Simulation summary

compound; space group; system; theory; remark; result; experiment
Sr₃Mg₃SeTeS₄; C2, No. 5; -; BEEF-vdW; -; ΔEf -1.7 eV/atom; -
SrMoS₃; Pm-3m, No. 221; at 3 GPa; r2SCAN; -; "a 4.706 Å; D_calc 4.457 g/cm^3; nearest-neighbor distance averaged over all atoms 2.548 Å; minimum distance from Mo to its nearest neighbors 2.353 Å; distance from Mo to its farthest first-shell neighbor 2.353 Å; dilatation ΔV/V -2.906 %"; -
Ag₂ZnGeSSe₃; Cm, No. 8; -; PBEsol; -; cell volume per atom 23 A^3/atom; -
carbon disulphide; Cmce, No. 64; +3% biaxial strain in the (010) plane; TASK; -; theoretical electronic band gap 4.2 eV; -
C4O2Se4; P21/c; -0.75% biaxial strain in the (010) plane; r2SCAN+D3(BJ); -; "hole effective mass (harmonic mean over directions) 2.961 m_0; strain energy Es 0.311 meV atom⁻¹; average in-plane normal stress (+ tensile, − compressive) -0.370 GPa"; -
SrNiAgSi; R3m, No. 160; -; PBEsol; -; cell volume per atom 20 A^3/atom; -
SrMgPF; P4/nmm; -; rev-vdW-DF2; -; "C33 76.08 GPa; C44 29.96 GPa; Poisson's ratio (Hill) 0.247; polycrystalline longitudinal sound velocity 5.364 km/s; shear sound speed (polycrystalline) 3.110 km/s; Debye temperature (elastic) 380.5 K"; -
Li₇Pt₂; P-31m, No. 162; -; MACE-MPA-0 (machine-learned potential); -; "C44 7.61 GPa; Poisson's ratio (Hill) 0.379; polycrystalline longitudinal sound velocity 3.105 km/s; shear sound speed (polycrystalline) 1.373 km/s; Debye temperature (elastic) 183.8 K"; -
C₈H₁₂; C2/c, No. 15; at 6 GPa; GLLB-SC; -; effective mass of electrons 1.03 m_0; -
Mg2GeTe4; I-42m; -; r2SCAN; -; "C13 22.09 GPa; C33 29.42 GPa; C44 16.93 GPa; Poisson's ratio (Hill) 0.317; polycrystalline longitudinal sound velocity 2.983 km/s; shear sound speed (polycrystalline) 1.544 km/s"; -
PtZnPb₂O₆; R3, No. 146; R3 order with 74% unlike pairs; MACE-MPA-0 (machine-learned potential); -; total energy minus that of the R3 configuration in which 68% of pairs are unlike -12.98 meV atom⁻¹; -
Mn₃B₄; Immm, No. 71; +1% biaxial strain in the (010) plane; SevenNet-0 (machine-learned potential); -; cell volume per atom 8 A^3/atom; unstrained Mn3B4 (Immm): volume = 8.24 Å³/atom (diffraction)
Ag₄CuIn₅; P3m1, No. 156; -; PBEsol; -; density of electronic states g(E) within roughly 0.2 eV on either side of the Fermi level 0.341 states/eV per atom; -
thulium oxide selenide; P-3m1, No. 164; on the lattice of Tm2O2S; PBEsol; -; theoretical electronic band gap 0.0 eV; -
PdHgF₆; R-3, No. 148; -; PBEsol; without LO-TO splitting; top zone-centre optical mode 570 cm-1; -
TiVRh; P2/c, No. 13; at 10 GPa; r2SCAN; -; theoretical electronic band gap 0.0 eV; -